compound, space group, system, theory, remark, result, experimental value
CdAl4Sb4Se, "R3m, #160", -, vdW-DF3-opt2, doubtful: it includes the strain energy of another functional's geometry, ΔHf -0.27 eV per atom, -
PdTe, "R3m, #160", -, DFT-PBEsol, -, average volume per atom 22.0 A^3/atom, PdTe (P63/mmc): volume 21.17 Å³/atom (diffraction)
HgSiF6, "R-3, #148", -, DFT-PBEsol, -, effective mass of electrons 0.66 m0, -
Lu2Ti2O7, "C2/m, #12", -, DFT-PBEsol, -, total (electronic + ionic) dielectric constant 14.3, -
SrCuO2, "Cmcm, #63", under 7.5 GPa, PET-MAD-S 1.6 (machine-learned potential), -, average volume per atom 13.2 A^3/atom, -
Hf2N2O, C2/m, -, SevenNet-l3i5 (machine-learned potential), without LO-TO splitting, highest Γ-point phonon frequency 633 cm^-1, -
NiMoO3, R-3, -2% biaxial strain in the (0001) plane, PET-OMat-S (machine-learned potential), doubtful: it relaxed to a cell whose proportions differ from the given one's by over 8%, average volume per atom 11.1 A^3/atom, -
TiO, P-62m, -2.4% biaxial strain in the (10-10) plane, DFT-r2SCAN, -, DOS near EF (about ±0.2 eV) 0.107 states/eV per atom; E(ε) − E(0) 18.07 meV per atom; avg. in-plane stress (+ = tension) -11.99 GPa, -
CaZn2Ga3, "P6/mmm, #191", -, r2SCAN+SOC, -, DOS near EF (about ±0.2 eV) 0.340 states/eV per atom, -
NbV3Ni2, "Fmm2, #42", in the unit cell of Ta3NbNi2, DFT-r2SCAN, without LO-TO splitting, highest Γ-point phonon frequency 309 cm^-1, -
BeCd3Se2Te2, "C2, #5", -, WC, doubtful: it includes the strain energy of another functional's geometry, mixing energy relative to Be2SeTe and Cd2SeTe in the I-42d structure 12.39 meV per atom, -
ordered Mg0.25Cd0.5Zn0.25Te, "Cm, #8", -, DFT-HSE06, -, calculated band gap 1.93 eV, -
ordered Mg0.5Cd0.25Zn0.25Se, "P-42m, #111", -, r2SCAN+D3(BJ)-ATM, -, ΔHf -1.11 eV per atom, -
ordered Si0.25Ge0.75SSe, "P1, #1", -, PET-OMAD-S+D3(BJ) (machine-learned potential), -, GH 13.29 GPa; VRH Young's modulus 33.10 GPa; maximum zone-centre vibrational frequency of the computational cell 518.8 cm^-1; mixing energy relative to SiSSe and GeSSe in the P21/c structure 1.39 meV per atom; Poisson's ratio from the Hill-averaged bulk and shear moduli 0.245, -
LaTeF, "R-3m, #166", -, DFT-PBEsol, -, calculated minimum direct band gap 1.390 eV, -
La2LuAlO6, "R-3, #148", -, SevenNet-l3i5 (machine-learned potential), -, bulk elastic modulus 159 GPa, -
NbTiFe, Imma, -, DFT-r2SCAN, doubtful; without LO-TO splitting, highest Γ-point phonon frequency 390 cm^-1, -
Sr2AuP, R-3m, -, DFT-HSE06, -, calculated minimum direct band gap 1.112 eV, -
HfZr2S2Se4, P3m1, -0.75% biaxial strain in the (0001) plane, PBE0, -, calculated minimum direct band gap 2.298 eV, -
ScPdAu, "I4mm, #107", -, PET-MAD-S 1.6 (machine-learned potential), -, maximum zone-centre vibrational frequency of the computational cell 239.0 cm^-1, -
AuAg, "P4/nmm, #129", -, DFT-r2SCAN, -, phonon-limited in-plane resistivity ρab at 300 K 2.629 μΩ·cm; e-ph resistivity at 300 K (I ∥ c) 3.439 μΩ·cm; electron-phonon mass enhancement parameter λ 0.192; electron mean free path at 300 K 32.48 nm, -
MnAu2Ga, "Fm-3m, #225", -, MACE-MPA-0 (machine-learned potential), -, bulk elastic modulus 118 GPa, -
spinel Mg2GeO4, -, -, DD-r2SCANH, -, calculated minimum direct band gap 6.833 eV, "Mg2GeO4 (spinel, Fd-3m): optical gap 5.1 eV (film, spectroscopic ellipsometry)"
IrCu2Al, "F-43m, #216", -, LDA+SOC, -, DOS near EF (about ±0.2 eV) 0.345 states/eV per atom; mean Fermi velocity ⟨vF⟩ 6.905 10⁵ m/s, -
GeTiO4, C2221, -, DFT-HSE06, -, calculated band gap 6.14 eV, -
Cd3Hg3Se5Te, P3m1, -1.5% biaxial strain in the (10-10) plane, PET-OMat-S (machine-learned potential), -, E(ε) − E(0) 2.676 meV per atom; avg. in-plane stress (+ = tension) -0.935 GPa, -
KLaSTe, "R3m, #160", -, DFT-r2SCAN, -, cell length a 4.480 Å; lattice parameter c 23.36 Å; volumetric mass density 4.143 g/cc; ⟨dNN⟩ 3.116 Å, -
TaCo3, "Fmmm, #69", -, DFT-HSE06, doubtful, average volume per atom 12.8 A^3/atom, TaCo3 (Pm-3m): volume 12.36 Å³/atom (diffraction)
HfRh2Fe, P4/mmm, -, DFT-r2SCAN, not the ground state, average volume per atom 15.1 A^3/atom, -
BSi2P, I-42d, -, DFT-PBEsol, -, ΔHf -0.18 eV per atom, -
CuMg3Zn2, "Amm2, #38", -, PET-OMat-S (machine-learned potential), -, bulk elastic modulus 43 GPa, -
Ir3RhP4S4, "R3, #146", -, DFT-PBEsol, -, average volume per atom 14.9 A^3/atom, -